* NaS2 (I-42d): r2SCAN (remark: without LO-TO splitting) highest Γ-point phonon frequency 473 cm⁻¹ [expt.: highest zone-centre phonon 482 cm⁻¹ (powder, Raman)]